Calculated properties

N12 predicts that Sr2ScNbO6 [No. 225] (in the unit cell of Ba2ScNbO6) has a theoretical smallest valence-to-conduction band gap at the same k-point of 2.727 eV.
PBE0 gives AgCd2GaSe4 [No. 121] a theoretical smallest valence-to-conduction band gap at the same k-point of 2.034 eV. As measured, AgCd2GaSe4 (Pmn21) has a band gap of 1.7 eV (293 K, optical absorption edge).
HISS+SOC predicts that Y6WO12 [R-3] (+1.5% biaxial strain in the (11-20) plane) has a theoretical smallest valence-to-conduction band gap at the same k-point of 5.245 eV.
LDA (VWN) gives MgGa2GeN4 [No. 121] (uniaxial strain ε = -1% along [001]) a theoretical smallest valence-to-conduction band gap at the same k-point of 2.177 eV.
HSE gives zinc blende cadmium sulfide [No. 216] (uniaxial strain ε = -1% along [001]) a theoretical smallest valence-to-conduction band gap at the same k-point of 1.881 eV. In experiments on unstrained CdS (sphalerite, F-43m), the band gap is 2.42 eV (298 K).
LC-ωPBE gives CdGePAs [No. 24] a theoretical smallest valence-to-conduction band gap at the same k-point of 5.495 eV.
PBEsol0 predicts that wurtzite CdTe [P63mc] (+0.75% biaxial strain in the (11-20) plane) has a theoretical smallest valence-to-conduction band gap at the same k-point of 1.816 eV. In experiments on CdTe (P63mc), the band gap is 1.47 eV (film, UV-Vis absorption).
r2SCAN+SOC predicts that Li2BeSnS4 [No. 82] (in the unit cell of Li2BeSnSe4) has a theoretical smallest valence-to-conduction band gap at the same k-point of 2.748 eV.
DD-RSH-CAM predicts that SiBr4 (silicon tetrabromide) [No. 121] has a theoretical smallest valence-to-conduction band gap at the same k-point of 7.874 eV.
LDA predicts that BaSrZnN2 [No. 107] has a theoretical smallest valence-to-conduction band gap at the same k-point of 0.617 eV.
HSE gives Pb2In2O5 [No. 123] a theoretical smallest valence-to-conduction band gap at the same k-point of 1.919 eV.
DD-RSH-CAM predicts that cubic zirconium(IV) nitride (under biaxial strain of -0.5% in the (110) plane) has a theoretical smallest valence-to-conduction band gap at the same k-point of 1.511 eV. Experimentally, unstrained Zr3N4 (cubic Th3P4 type, I-43d) has a band gap of 1.6 eV (direct; spectroscopy combined with theory, soft X-ray spectroscopy).
B3LYP predicts that RbCdP [No. 194] has a theoretical smallest valence-to-conduction band gap at the same k-point of 1.170 eV.
r²SCAN predicts that ilmenite-type LiNbO3 [R-3] (+0.5% biaxial strain in the (0001) plane) has a theoretical smallest valence-to-conduction band gap at the same k-point of 4.414 eV. Experiment gives unstrained LiNbO3 (R3c) a smallest direct gap of 3.8 eV (single crystal, optical absorption).
GAM gives chalcopyrite silver indium selenide [No. 122] a theoretical smallest valence-to-conduction band gap at the same k-point of 0.182 eV. Measurements on it find a band gap of 1.24 eV (chalcopyrite).
DSH gives HfGeO4 (hafnium germanate) [No. 47] a theoretical smallest valence-to-conduction band gap at the same k-point of 4.176 eV.
HISS gives RbKCaSnO4 [No. 10] a theoretical smallest valence-to-conduction band gap at the same k-point of 4.705 eV.
r2SCAN0 gives Al3NPAs [No. 44] (uniaxial strain ε = +1% along [010]) a theoretical smallest valence-to-conduction band gap at the same k-point of 2.170 eV.
HSE predicts that La3YO6 [No. 156] has a theoretical smallest valence-to-conduction band gap at the same k-point of 5.500 eV.
evGW@r2SCAN gives KAg3TiSe4 [No. 215] a theoretical smallest valence-to-conduction band gap at the same k-point of 3.108 eV.
GW (G0W0 from r2SCAN) predicts that ordered As2Se1.5Te1.5 [No. 8] (under biaxial strain of -1% in the (100) plane) has a theoretical smallest valence-to-conduction band gap at the same k-point of 0.771 eV.
RS-DDH gives Ar (argon) [No. 223] a theoretical smallest valence-to-conduction band gap at the same k-point of 13.99 eV. When Ar (Fm-3m) is measured, the band gap is 14.16 eV (limit of the j=3/2 exciton series).
PBEsol+D3(BJ) predicts that As2S2Se [R3m] has a theoretical smallest valence-to-conduction band gap at the same k-point of 0.358 eV.
HSE gives CdInPSe [No. 160] (in the unit cell of CdInPS) a theoretical smallest valence-to-conduction band gap at the same k-point of 1.620 eV.
HSE gives Rb2P2SO5 [No. 44] (in the unit cell of Cs2P2SO5) a theoretical smallest valence-to-conduction band gap at the same k-point of 5.359 eV.
HSE12s gives InB3N3P [No. 160] a theoretical smallest valence-to-conduction band gap at the same k-point of 1.189 eV and a harmonic average of the effective mass of holes over crystal directions of 0.356 m_e.
MS2 predicts that FrRb2Ag3P2 [No. 166] has a theoretical smallest valence-to-conduction band gap at the same k-point of 1.357 eV.
HSE predicts that Tl2SCl6 [No. 71] (in the unit cell of K2SCl6) has a theoretical smallest valence-to-conduction band gap at the same k-point of 3.156 eV.
DD-r2SCANH predicts that Sc2O3 [Pbcn] (on the lattice of In2O3) has a theoretical smallest valence-to-conduction band gap at the same k-point of 6.143 eV. In the lab, unstrained Sc2O3 (Ia-3) shows a band gap of 6.0 eV (approximate).
HSE gives HgPb3Se3Te [R3m] a theoretical smallest valence-to-conduction band gap at the same k-point of 1.360 eV.
GGA-PBEsol gives Rb3YI6 [No. 148] a theoretical smallest valence-to-conduction band gap at the same k-point of 3.484 eV.
TASK gives HfSi2GeO8 [No. 65] a theoretical smallest valence-to-conduction band gap at the same k-point of 4.892 eV.